Formula & Symmetry & Method & Remark & Result & experiment \\
\hline
Mg2GeO4 & Imma & DFT (PBEsol) & - & shear modulus (Hill average) 75.95 GPa; Young's modulus (Hill average) 195.7 GPa; Poisson's ratio (Hill average) 0.288; longitudinal speed of sound in a polycrystal 7.777 km/s; transverse speed of sound in a polycrystal 4.243 km/s & Mg2GeO4 (Pnma): longitudinal speed of sound = 7.4 km/s (polycrystal, 98.3% dense, 293 K, ultrasonic), transverse speed of sound = 4.22 km/s (polycrystal, 98.3% dense, 293 K, ultrasonic); Mg2GeO4 (spinel, Fd-3m): shear modulus = 110 GPa (single crystal, 298 K) \\
CoAg7 & I4/mmm & MACE-MPA-0 (machine-learned potential) & not the ground state & shear modulus (Hill average) 28.98 GPa; Young's modulus (Hill average) 78.43 GPa; elastic constant C11 109.7 GPa; elastic constant C12 81.29 GPa; elastic constant C13 77.92 GPa; elastic constant C33 107.2 GPa & - \\
Zn$_{2}$BeMnO$_{4}$ & I$\bar{4}$2m, no. 121 & PBE0 & - & shear modulus (Hill average) 57.74 GPa; Young's modulus (Hill average) 154.2 GPa; elastic constant C11 215.4 GPa; elastic constant C12 134.0 GPa; elastic constant C13 133.6 GPa; elastic constant C33 176.0 GPa & - \\
HgPbCd$_{2}$STe$_{3}$ & Pm, no. 6 & DFT (PBEsol) & - & shear modulus (Hill average) 5.52 GPa; Young's modulus (Hill average) 15.82 GPa; highest zone-centre vibration of the computed cell 261.5 cm⁻¹; Poisson's ratio (Hill average) 0.433; longitudinal speed of sound in a polycrystal 2.728 km/s; transverse speed of sound in a polycrystal 0.934 km/s & - \\